Calculated properties

cubic Ru24ScGd4 (I-43m) was studied in PBE+U, where its net magnetic moment equals 0.97 μB/atom.

hexagonal GaAu2Gd2P (P-6m2) was studied in vdW-DF-cx+U, where its net magnetic moment equals 2.41 μB/atom.

Within GGA-PBE, trigonal Cu3NiPt2 (P-3m1) (+2% (0001) biaxial strain) is found to have a net magnetic moment of 0.16 μB/atom.

Within GGA-PBEsol, tetragonal Ti2SrEuO6 (I-42m) (biaxially strained by +2% in the (100) plane, cell otherwise fixed) is found to have a net magnetic moment of 0.68 μB/atom.

CoAg2Al (P3m1) (at 10 GPa) was studied in LDA (VWN) (remark: doubtful), where its net magnetic moment equals 0.16 μB/atom.

cubic BaFeO3 (Pm-3m) was studied in GGA-PBEsol, where its net magnetic moment equals 0.70 μB/atom. Experimentally, it has a saturation moment per atom of 0.7 μB (cubic perovskite, powder, in a saturating field, magnetisation).

trigonal Fe2Mn (P-3m1) (+1.5% (0001) biaxial strain) was studied in LDA, where its net magnetic moment equals 1.64 μB/atom.

tetragonal CoMnS (P4/nmm) was studied in BLYP, where its net magnetic moment equals 1.31 μB/atom.

Within GGA-PBE, kappa-AlFe3C (Pm-3m) is found to have a net magnetic moment of 0.58 μB/atom.

Within GGA-PBEsol, rhombohedral Cr3Li2TeO8 (R-3m) (+0.75% (10-10) biaxial strain) is found to have a net magnetic moment of 0.57 μB/atom.

Within r²SCAN, monoclinic FeNa4O3 (Cc) is found to have a net magnetic moment of 0.00 μB/atom.

tetragonal Ru4N3 (I4/mmm) (lattice fixed to that of Nb4N3) was studied in GGA-PBE, where its net magnetic moment equals 0.12 μB/atom.

Mo3CrN4 (C2/m) (at 5 GPa) was studied in LDA, where its net magnetic moment equals 0.00 μB/atom.

hexagonal AlMn2As3 (P-6m2) (pressurized to 9 GPa) was studied in GGA-PBEsol, where its net magnetic moment equals 0.00 μB/atom.

Within GGA-PBEsol, Co2PdGe (Fm-3m) (on the lattice of Co2NiGe) is found to have a net magnetic moment of 0.47 μB/atom.

B2 ZnMn (Pm-3m) was studied in GGA-PBE, where its net magnetic moment equals 0.00 μB/atom.

Within r²SCAN, cubic RhFe2O4 (Fd-3m) is found to have a net magnetic moment of 1.40 μB/atom.

monoclinic MnCdSeTe (Cm) (-1.5% (001) biaxial strain) was studied in LDA, where its net magnetic moment equals 1.25 μB/atom.

NbVS2Se2 (P3m1) (at 1.5 GPa) was studied in PBE+D3(BJ), where its net magnetic moment equals 0.15 μB/atom.

orthorhombic InMn3Ti3Sb (Amm2) (+2.4% (001) biaxial strain) was studied in GGA-PBEsol (remark: doubtful), where its net magnetic moment equals 0.59 μB/atom.

Within r²SCAN, monoclinic CuTi (C2/m) is found to have a net magnetic moment of 0.15 μB/atom.

Within GGA-PBEsol, tetragonal AlFeBi2O6 (P4/mmm) (pressurized to 1.5 GPa) (remark: doubtful) is found to have a net magnetic moment of 0.23 μB/atom.

PdReS2Se2 (P3m1) was studied in RPBE, where its net magnetic moment equals 0.15 μB/atom.

Within GGA-PBEsol, trigonal lanthanum gadolinium oxide (P3m1) is found to have a net magnetic moment of 1.40 μB/atom.